[r2SCAN] Fe₃NiN (space group Pm3̄m): modulus of rigidity (G) = 55 GPa, Young's modulus E = 152 GPa
[HSE06] Zn₂Sn₂Sb₃P (space group C2): theoretical bandgap energy = 0.57 eV
[r2SCAN+rVV10] KLiZnS₂ (space group I4̄m2), (001) surface: E_surf = 0.44 J/m^2
[Meep, on r2SCAN] AgCuS₃ (space group C2/c): extinction ratio of the wire grid at 365 nm = 8.7 dB, wire-grid polarizer transmittance at 365 nm = 78 %
[r2SCAN] Sc₄Bi₃Te (space group Cmmm): net magnetization = 0.00 μB per atom
[r2SCAN] cadmium orthogermanate (Cd₂GeO₄) (space group R3̄): calculated density = 5.76 g/cm³, E_compound − E_competing phases = 63 meV atom⁻¹, cohesive energy (E_coh) = 3.99 eV per atom; vs experimental value: Cd2GeO4 (olivine, Pnma): density 6.4 g/cm³ (direct density measurement)
[r2SCAN] Y8Ge5Sb (space group I-4): calculated density = 5.61 g/cm³, E_compound − E_competing phases = 19 meV atom⁻¹, cohesive energy (E_coh) = 4.95 eV per atom, total DOS at the Fermi energy = 0.57 per eV per atom
[Boltzmann equation in r2SCAN] Rb₂HfO₃ (space group Pnma), temperature: 300: lattice thermal conductivity (κ_xx + κ_yy + κ_zz)/3 at 300 K (r2SCAN, BTE) = 1.10 W/(m K), lattice thermal conductivity along the least conductive direction at 300 K (r2SCAN) = 0.65 W/(m K), maximum-to-minimum directional phonon thermal conductivity ratio at 300 K from the r²SCAN functional = 2.93, mean fractional phonon linewidth ⟨Γ/ω⟩ at T = 300 K from r²SCAN = 7.7 %, fractional contribution of intermode tunnelling to κ_ph at T = 300 K from the phonon Boltzmann equation in r2SCAN = 22.16 %
[r2SCAN+rVV10] AgCd₂GaTe₄ (space group I4̄2m): ΔE_f = -0.40 eV per atom
[r2SCAN's bands fitted to HSE06's (with spin-orbit coupling)] Rb₂MgTe₂ (space group Ibam): band gap used in the calculation (HSE06 with spin-orbit coupling) = 3.05 eV
[r2SCAN] Er₂Pd₃Ga₅ (space group Cmc2₁), (021) surface: E_surf = 1.32 J/m^2
[r2SCAN] Ni₂₀Zn₃B₆ (space group Fm3̄m): ΔE_f = -0.27 eV per atom
[r2SCAN] Li₂SnS₃ (space group C2/c): calculated density = 3.47 g/cm³, E_compound − E_competing phases = 8 meV atom⁻¹, cohesive energy (E_coh) = 3.59 eV per atom; vs experimental value: density 3.507 g/cm³ (monoclinic, X-ray density)
[r2SCAN] molybdenum borocarbide (Mo₂BC) (space group Cmcm): V/N = 10.3 Å³/atom
[r2SCAN] Ba₄SrBi₃O₁₂ (space group Im3̄m): ΔE_f = -2.12 eV per atom
[r2SCAN] Sc₃Tc (space group P6₃/mmc): V/N = 19.9 Å³/atom
[r2SCAN+U, with HSE06's ε∞] inverse trirutile Cr2WO6 (space group P42/mnm): max. Gamma-point phonon frequency (incl. LO/TO splitting) = 861 cm⁻¹
[r2SCAN] chalcopyrite zinc tin phosphide (space group I4̄2d): lattice thermal conductivity κ_a at 300 K from r2SCAN BTE calculations = 37.85 W/(m K), r2SCAN lattice thermal conductivity κ_L in the b direction at 300 K from the phonon Boltzmann equation = 37.85 W/(m K), lattice thermal conductivity along the c axis at 300 K (BTE, r2SCAN) = 38.68 W/(m K), phonon MFP at 50% of cumulative κ_L at 300 K from the Boltzmann transport equation with r2SCAN = 404.9 nm, average LTC at 300 K excluding isotope scattering, from r2SCAN Boltzmann transport calculations = 43.50 W/(m K), four-phonon contribution to the total scattering rate of heat-carrying phonons at 300 K (BTE, r2SCAN) = 14.5 %; vs experimental value: thermal conductivity 4.2 W/(m K) (polycrystal, 300 K, flash thermal diffusivity)
[r2SCAN] merenskyite (palladium ditelluride): RMS Fermi velocity v_F,rms = 7.82 10⁵ m/s, ω_p (E ∥ a) = 5.76 eV, ω_p,b = 5.76 eV, ω_p,c = 5.26 eV
[Boltzmann equation in r2SCAN] Ca₃Zr₂O₇ (space group Cmc2₁): fractional contribution of intermode tunnelling to κ_ph at T = 300 K from the phonon Boltzmann equation in r2SCAN = 21.18 %, κ_L anisotropy (max/min) at 300 K from the r²SCAN phonon BTE = 1.18, minimum over directions of the lattice thermal conductivity κ_l at 300 K from r2SCAN Boltzmann transport = 3.25 W/(m K), mean relative phonon linewidth at 300 K (BTE, r2SCAN) = 2.51 %, average lattice thermal conductivity at 300 K (r2SCAN) = 3.57 W/(m K)
[r2SCAN] AuSb2 (space group Pa-3): modulus of rigidity (G) = 30 GPa, Young's modulus E = 79 GPa
[r2SCAN] Zr₅GaSb₃ (space group P6₃/mcm), (213̄0) surface: E_surf = 1.41 J/m^2
[r2SCAN] Ti₃Ge₇O₂₀ (space group Cmmm): V/N = 9.7 Å³/atom
[r2SCAN+rVV10] GdSbTe₃ (space group Pnma): calculated density = 6.80 g/cm³, E_compound − E_competing phases = 40 meV atom⁻¹, cohesive energy (E_coh) = 3.77 eV per atom